Formula; Symmetry; System; Method; Remark; Result; experiment
Ti4CrC5; R-3m; -; PBE; -; "a-axis length 3.023 Å; c lattice constant 37.07 Å; ρ 5.152 g/cm^3; mean nearest-neighbour distance 2.128 Å; shortest bond length from Cr to its first coordination sphere 2.075 Å; first-shell Cr bond distance (max.) 2.075 Å"; -
B2 ScPt; -; -; PBEsol; -; "free-carrier plasma energy averaged over all directions 7.301 eV; orientationally averaged ρλ figure of merit 7.195 10⁻¹⁶ Ω m²"; -
BiSe; P63/mmc; -; PBEsol; -; average volume per atom 26.7 A^3/atom; BiSe (Fm-3m): volume 26.87 Å³/atom (diffraction)
Sr3Co2O5Cl2; I4/mmm; ε_[110] = -1.5%, uniaxial; r2SCAN; doubtful; max. atomic spin moment ms 2.676 Bohr magnetons; -
Ca4CSeI2; C2/m; in the unit cell of Ca4CTeI2; HSE06@PBE; -; theoretical Eg (direct) 1.860 eV; -
AlCo; R-3m; -; EAM (force field); "doubtful: it relaxed to a cell whose proportions differ from the given one's by over 8%; without LO-TO splitting"; highest-frequency Γ mode without LO–TO splitting 310 cm^-1; -
B2NP; P-6m2; at 1 gigapascals; PBE+D3(BJ); -; theoretical band-gap energy 0.42 eV; -
Cs3BrI2; I4/mmm; -; SevenNet-l3i5 (machine-learned potential); -; minimum optical phonon frequency ω_min at the Γ point (imaginary modes negative) 12.08 cm^-1; -
TaNb2P3; C2/m; -; PET-OMat-S (machine-learned potential); -; incompressibility 164 GPa; -
LuGaYN3; Imm2; at 9 gigapascals; PBE; -; "a-axis length 3.248 Å; unit-cell parameter b 4.708 Å; c lattice constant 9.600 Å; ρ 8.498 g/cm^3; mean nearest-neighbour distance 2.233 Å; shortest bond length from Y to its first coordination sphere 2.294 Å"; -
Al4Ga3As7; R3m; -; LDA; -; conduction-band effective mass 0.05 m0; -
GeBi3InTe7; P3m1; at 2 GPa; rVV10; -; "a-axis length 4.374 Å; c lattice constant 23.49 Å; ρ 7.286 g/cm^3; mean nearest-neighbour distance 3.056 Å; shortest bond length from Ge to its first coordination sphere 3.007 Å; first-shell Ge bond distance (max.) 3.028 Å"; -
Cu2CN2; I4/mmm; -2.25% biaxial strain in the (100) plane, other dimensions held; PBEsol; -; "strain energy 12.34 meV per atom; average in-plane stress (tensile positive) -7.349 GPa"; -
Ga4Al2SbPAs4; C2; +2% biaxial strain in the (001) plane; GFN1-xTB (tight binding); -; average volume per atom 24.2 A^3/atom; -
GeSc2Te4; Cccm; -; RPBE; -; theoretical band-gap energy 0.34 eV; -
TiCo3O6; R3; -; PBE; -; theoretical band-gap energy 0.21 eV; -
Pb2Pd; I4/mmm; -; PBE+D3(BJ); doubtful: differences from other cells or methods may come from unequal k-meshes, smearings or other settings; minimum optical phonon frequency ω_min at the Γ point (imaginary modes negative) 50.95 cm^-1; -
Fe3Ag; Pm-3m; -; PBE; -; average volume per atom 13.4 A^3/atom; -
SrHfS3; Pm-3m; -; LDA; -; hole effective mass (harmonic mean over directions) 0.547 m0; -
HfZrGe2O8; Cm; -; PBEsol; -; theoretical Eg (direct) 3.983 eV; -
Ge2N2O; C2/m; -; PBE; -; ΔHf -0.40 eV/atom; -
MgSnCTe; R3m; -; PET-MAD-S 1.6 (machine-learned potential); -; "c44 12.65 GPa; VRH Poisson's ratio 0.284; isotropic aggregate VP 3.854 km s⁻¹; polycrystalline shear wave velocity 2.116 km s⁻¹; θD^el 241.0 K"; -
In4Se3S; P3m1; -; PBE; -; conduction-band effective mass 0.09 m0; -
CoAl3; Pm-3m; ε_[111] = +1.2%, uniaxial; SevenNet-l3i5 (machine-learned potential); -; minimum optical phonon frequency ω_min at the Γ point (imaginary modes negative) 127.6 cm^-1; -
PtPdSe2S2; -; sheet, +0.5% uniaxial strain along a shortest lattice vector; PBE; -; "a-axis length 5.643 Å; unit-cell parameter b 5.740 Å; mean nearest-neighbour distance 2.305 Å; out-of-plane distance between the outermost atoms 1.385 Å; shortest bond length from Pt to its first coordination sphere 2.322 Å; first-shell Pt bond distance (max.) 2.455 Å"; -
Ta5W2C7; R-3m; -; PET-OMAD-S (machine-learned potential); -; average volume per atom 10.8 A^3/atom; -
Ga3InO6; R3; -; MACE-MPA-0 (machine-learned potential); -; "c44 65.59 GPa; VRH Poisson's ratio 0.315; isotropic aggregate VP 6.542 km s⁻¹; polycrystalline shear wave velocity 3.398 km s⁻¹; θD^el 513.3 K"; -
In2AlN3; Cmc21; +3% (001) biaxial strain; HSE06@PBE; -; theoretical Eg (direct) 1.332 eV; -
LuScSi2O7; C2; -; SevenNet-l3i5 (machine-learned potential); -; minimum optical phonon frequency ω_min at the Γ point (imaginary modes negative) 117.5 cm^-1; -
CaPdBr6; R-3; -; PET-MAD-S 1.6 (machine-learned potential); -; ΔHf -1.12 eV/atom; -
Sn2SSeTe2; P3m1; -; LDA; -; electronic density of states near the Fermi level (within about 0.2 eV) 0.564 states/eV per atom; -
zinc-blende GaAs; F-43m; -; r2SCAN; -; average volume per atom 22.7 A^3/atom; volume 22.59 Å³/atom (diffraction)